Calculated properties

[DFT-HSE06] ZrOS (zirconium oxide sulfide) (P213, No. 198): calculated min. direct gap = 4.24 eV, calculated band gap in the presence of spin-orbit coupling = 3.49 eV
[DFT-HSE06] Na2AsSe2S (C2/m): calculated min. direct gap = 2.28 eV, calculated band gap in the presence of spin-orbit coupling = 2.05 eV
[DFT-HSE06] CuMg2GaS4 (Pmn21, No. 31): calculated min. direct gap = 3.08 eV, calculated band gap in the presence of spin-orbit coupling = 3.07 eV
[DFT-HSE06] Tl2BeSiTe4 (I-42m, No. 121): calculated min. direct gap = 0.91 eV, calculated band gap in the presence of spin-orbit coupling = 0.60 eV
[r2SCAN+U] CuB4O7 (Cmcm): calculated min. direct gap = 2.54 eV
[DFT-HSE06] zinc orthosilicate-IV: calculated min. direct gap = 4.61 eV, volumetric mass density = 4.53 g/cm³, decomposition energy ΔEd (compound minus competing phases) = 54 meV atom⁻¹ [expt.: Zn2SiO4 (willemite, R-3): band gap = 5.4 eV, density = 4 g/cm³]
[DFT-HSE06] NaLuS2 (sodium lutetium sulfide) (R-3m, No. 166): calculated min. direct gap = 4.31 eV
[DFT-HSE06] Cu2HgSnTeSe3 (Cm, No. 8): calculated min. direct gap = 0.26 eV, calculated band gap in the presence of spin-orbit coupling = 0.17 eV
[DFT-HSE06] PbGe2O6 (P42/mnm, No. 136): calculated min. direct gap = 1.86 eV
[DFT-HSE06] HgIBr (Cmc21): calculated min. direct gap = 2.98 eV, calculated band gap in the presence of spin-orbit coupling = 2.70 eV [expt.: HgIBr (alloy, Cmc21): band gap = 2.7 eV (approximate absorption edge from UV-vis diffuse reflectance)]
[r2SCANh] chalcopyrite BeSnAs2 (I-42d): calculated min. direct gap = 1.66 eV, volumetric mass density = 5.21 g/cm³, decomposition energy ΔEd (compound minus competing phases) = -75 meV atom⁻¹
[DFT-r2SCAN] stannite Cu2HgGeS4: calculated min. direct gap = 0.31 eV [expt.: Cu2HgGeS4 (high-temperature orthorhombic, Pmn21): band gap = 1.6 eV]
[DFT-HSE06] BaSi7P10 (P1, No. 1): calculated min. direct gap = 1.48 eV, calculated band gap in the presence of spin-orbit coupling = 1.37 eV
[DFT-HSE06] Pb2Sb2Te5 (P-3m1): calculated min. direct gap = 0.69 eV
[DFT-HSE06] BaPt2S3 (P41212, No. 92): calculated min. direct gap = 2.28 eV
[DFT-HSE06] Sr8RhPa3F44 (P1, No. 1): calculated min. direct gap = 1.15 eV